DFT results

* HfV3Mg2C2 [P3m1]: DFT (PBEsol) atomic volume 14 Å3/atom
* GaInPAs [Cm]: LAK calculated smallest direct gap 0.968 eV
* CuIrHf [Cmcm]: r2SCAN meta-GGA ΔH_f -0.7 eV atom⁻¹
* Sn2PbBaO6 [Pmm2]: TPSS calculated band gap 1.3 eV
* Cd3SbCl3 [Pm]: DFT (PBEsol) lowest Γ-point phonon frequency excluding acoustic modes (imaginary reported as negative) 24.50 1/cm
* GeTe (germanium(II) telluride) [P6_3/mmc]: r2SCAN meta-GGA bulk modulus B 49 GPa [expt.: GeTe (R3m): bulk modulus 35 GPa (synchrotron powder XRD in a diamond anvil cell)]
* VGe2 (vanadium digermanide) [I4/mmm]: DFT-LDA atomic volume 14 Å3/atom
* Ag2TlCsBr4 [I222]: HSE06 hybrid DFT (remark: doubtful: this method may have relaxed the cell to another structure than the given one) calculated band gap 3.7 eV
* MnCo3Fe4 [Pmmm]: PET-OMat-S (machine-learned potential) ΔH_f 0.0 eV atom⁻¹
* C18H10Cl2O2S2 [P-1]: PET-OMAD-S+D3(BJ) (machine-learned potential) atomic volume 11 Å3/atom [expt.: volume 11.20 Å³/atom (130 K, diffraction)]
* NbHf3C3N [Amm2], on the lattice of Hf3ZrC3N: r2SCAN meta-GGA DOS within ~0.2 eV of E_F 0.268 states/eV per atom
* tetragonal platinous sulfide, +1.5% biaxial strain in the (001) plane, other dimensions held: HSE06@PBE calculated smallest direct gap 1.502 eV [expt.: unstrained PtS (P42/mmc): optical gap 0.8 eV (298 K)]
* FeGe2 (iron digermanide) [P4/mmm], spins alternating (110) planes: HSE06 hybrid DFT DOS within ~0.4 eV of E_F 0.369 states/eV per atom, maximum local spin moment 2.354 μB [expt.: FeGe2 (I4/mcm): ordered moment 1 μB (for Fe, 4.2 K, approximate)]
* Cd2Zn2SeTe3 [P-4m2]: DFT (PBEsol) bulk modulus B 48 GPa
* Pb2Si3O8 [C2/m]: HSE06 hybrid DFT mean Pb-site bond distance (CN = 6) 2.767 Å
* Hf2Cu2SnSiAs2 [P-4m2]: DFT (PBEsol) atomic volume 17 Å3/atom
* Sn2MnO2Cl2 [C2/m], spins up-up-down: HSE06 hybrid DFT magnetic moment per atom 0.2 μB per atom
* Na2I3BrF2 [I4mm]: DFT (PBEsol) (remark: without LO-TO splitting) highest optical phonon frequency at Γ 247 1/cm
* Ga4Ag3PdBa2 [P-4m2]: DFT (PBEsol) (remark: without LO-TO splitting) highest optical phonon frequency at Γ 192 1/cm
* Pb2Sn4S3Te3 [P2/m]: vdW-DF2 ΔH_f -0.4 eV atom⁻¹
* Sn4Cd3S3Se4 [R3m]: optPBE-vdW (remark: doubtful: the gap is so narrow that the bands may be crossed or inverted) calculated band gap 0.1 eV
* InAl4Sb2As3 [I-4m2]: DFT-LDA bulk modulus B 63 GPa
* HfSrBaS4 [Cmmm], +0.5% biaxial strain in the (001) plane: r2SCAN meta-GGA (remark: doubtful) average electron effective mass 0.27 m_0
* Cd4S2SeTe [R3m]: r2SCAN meta-GGA ΔH_f -0.6 eV atom⁻¹